DFT results

Cd2HgZn2Te5 in R3m (R3m chemical order, 40% hetero-pairs) was studied in HSE, where its theoretical energy gap equals 1.18 eV. NbWMoSe6 in Cm (under an applied pressure of 1 GPa) was studied in GFN1-xTB (tight binding), where its theoretical energy gap equals 0.00 eV. Within r²SCAN, Ta6S in P-1 is found to have a mean atomic volume of 17.5 Å³/atom. Experimentally, Ta6S (P-1) has a volume of 17.26 Å³/atom (diffraction). Within GGA-PBEsol, Cd3ZnSeTe3 in P3m1 is found to have a hole effective mass m_h* harmonically averaged over directions of 0.156 m_e and an optical transition energy (median) of 3.973 eV. Within PBEsol+D3, COTe in R3m (under an applied pressure of 2 GPa) is found to have a hole effective mass m_h* harmonically averaged over directions of 1.066 m_e. Within GGA-PBEsol, SrCaNI in R3m is found to have a mean atomic volume of 24.1 Å³/atom. Ag4SnBi in F-43m was studied in HSE, where its mean atomic volume equals 21.4 Å³/atom. ZrSi2 in Cmcm was studied in HSE, where its bulk elastic modulus equals 137 GPa. Within GGA-PBEsol, Ir2Co3PtAl2 in Pmmm is found to have a polycrystalline longitudinal sound velocity of 5.108 km/s, an aggregate shear-wave velocity V_S of 2.657 km/s and an elastic-constant Debye temperature T_D of 379.7 K. AuRhO2 in P63/mmc was studied in SevenNet-0 (machine-learned potential), where its bulk elastic modulus equals 159 GPa. Within r²SCAN, Zr4N in Cmce is found to have a mean atomic volume of 19.5 Å³/atom. Within TM, ReFeCoGe in F-43m is found to have an enthalpy of formation of 0.08 eV/atom. Within GGA-PBEsol, K2NiF4-type distrontium titanate ((001) biaxial strain, ε = +1.5%) is found to have a lattice parameter a of 3.934 Å, a unit cell dimension c of 12.40 Å, a ρ of 4.968 g/cm^3, an average nearest-neighbor distance ⟨d_NN⟩ of 2.104 Å, a minimum first-shell coordination distance d_min of Ti of 1.966 Å and a maximum first-shell Ti–neighbour separation r_max of 1.967 Å. Experiment gives unstrained Sr2TiO4 (I4/mmm) a = 3.885, c = 12.59 Å (powder diffraction) and a density of 4.7 g/cm³. Within PET-OMat-S (machine-learned potential), Co3Ni in P-6m2 is found to have a mean atomic volume of 10.8 Å³/atom. SrTiP2O8 in P-3m1 was studied in r²SCAN, where its enthalpy of formation equals -2.98 eV/atom. MnCo2Ni in P4/mmm was studied in MS1 (remark: doubtful), where its enthalpy of formation equals -0.13 eV/atom. Within GGA-PBEsol, Ca2MgMoO6 in C2/m is found to have a theoretical energy gap of 2.35 eV. Ce2HfO6 in P-3m1 (uniaxial strain ∥ [0001]: -1%) was studied in LAK, where its hole effective mass m_h* harmonically averaged over directions equals 1.923 m_e, its energy difference ΔE with respect to the unstrained lattice equals 0.789 meV/atom and its σ_uniaxial (tensile > 0) equals -1.677 GPa. Within MACE-MPA-0 (machine-learned potential), In3PAs2 in P4/mmm is found to have an enthalpy of formation of 0.22 eV/atom. Within MACE-MPA-0 (machine-learned potential), Au2InSn in Pmmn (starting from the Pmmn structure) is found to have an enthalpy of formation of -0.21 eV/atom. Within GGA-PBEsol, Sc2Pd11AuIn2 in I4/mmm is found to have an enthalpy of formation of -0.67 eV/atom. B6As5Sb in Cm (-2% biaxial strain in the (001) plane) was studied in GLLB-SC, where its theoretical energy gap equals 0.94 eV. Mg2Al2Se3Te2 in P-3m1 was studied in rev-vdW-DF2, where its enthalpy of formation equals -0.90 eV/atom. Within TPSS, FeSi-type chromium monosilicide (+3% biaxial strain in (110), no Poisson relaxation) is found to have a theoretical energy gap of 0.00 eV. Measurements on unstrained CrSi (P213) find a band gap of 0 eV (metallic, no gap).